Computed values

CdZn5S5Se (P3m1, No. 156)
functional: HSE06@PBE
theoretical E_gap: 2.2 eV

AuTe2I (Pmma, No. 51), -3% (001) biaxial strain
functional: GGA-PBE
theoretical E_gap: 0.0 eV

Fe4PtNi3 (C2/m), +2% biaxial strain in the (001) plane, other dimensions held
functional: GGA-PBEsol
theoretical E_gap: 0.0 eV

PbSi3CGe3 (Pmm2, No. 25), +2% (100) biaxial strain
functional: GGA-PBEsol
theoretical E_gap: 0.0 eV

LaScFe2O6 (R32)
functional: GGA-PBEsol
theoretical E_gap: 0.0 eV

spinel CdIn2Se4 (Fd-3m)
functional: HSE
remark: doubtful: the step to a band edge, which was taken from another method's bands, may not hold here
theoretical E_gap: 0.9 eV
lab value: CdIn2Se4 (α, P-42m): band gap 1.51 eV (indirect, absorption edge)

Ti2CO2 (I-4m2, No. 119)
functional: HSE
theoretical E_gap: 1.9 eV

W2MoSi6 (C222, No. 21), +2.4% biaxial strain in (100), no Poisson relaxation
functional: r²SCAN
remark: doubtful: so small a gap may close between the k-points
theoretical E_gap: 0.0 eV

Ni2AsBr (P-6m2)
functional: r²SCAN
theoretical E_gap: 0.0 eV

SnWS3Se (Ima2, No. 46)
functional: HSEsol
theoretical E_gap: 0.0 eV

Pb2ZrSnO6 (Amm2, No. 38)
functional: GGA-PBEsol
theoretical E_gap: 2.2 eV

Ba4Ta2O9 (P63/m, No. 176)
functional: HSEsol
theoretical E_gap: 5.6 eV

LaAlO3 (P63/mmc)
functional: GGA-PBE
theoretical E_gap: 3.3 eV
lab value: LaAlO3 (rhombohedral perovskite, R-3c): band gap 5.5 eV (single crystal, 300 K, VUV optical absorption)

SnGeSb4Se8 (Cm)
functional: GGA-PBE
theoretical E_gap: 0.0 eV

Y2Bi2Se3Te3 (Cm), -1.5% biaxial strain in the (100) plane
functional: PBE0@PBE
theoretical E_gap: 2.1 eV

PdZn3 (P-6m2, No. 187)
functional: WC
theoretical E_gap: 0.0 eV

tungsten(IV) sulfide (WS2) (P63/mmc, No. 194)
functional: GW (G0W0@LDA)
theoretical E_gap: 1.4 eV
lab value: band gap 1.35 eV (indirect, bulk)

CdS (P63mc), on the lattice of CdSe
functional: PBE0@PBE
theoretical E_gap: 2.5 eV
lab value: unstrained CdS (hexagonal, P63mc): band gap 2.42 eV

T-phase silver metaniobate
functional: HSE06@PBE
theoretical E_gap: 3.0 eV
lab value: AgNbO3 (phase not stated): band gap 2.9 eV

CoNiZnSn (P4mm, No. 99), -2.4% (001) biaxial strain
functional: GGA-PBEsol
theoretical E_gap: 0.0 eV

ordered Mg0.5Zn0.5GeO3 (R3, No. 146), in the MgZnSn2O6 lattice
functional: GGA-PBEsol
theoretical E_gap: 1.5 eV

Ta3VO10 (Pm, No. 6), +3.6% biaxial strain in (001), no Poisson relaxation
functional: HSE03
theoretical E_gap: 2.6 eV

wurtzite gallium monophosphide (P63mc, No. 186), +2% (10-10) biaxial strain
functional: HSE06@PBE
theoretical E_gap: 1.9 eV
lab value: GaP (wurtzite, P63mc): band gap 2.13 eV (nanostructure, 4 K)

Cu2NF (P-4m2, No. 115)
functional: LDA+SOC
theoretical E_gap: 0.0 eV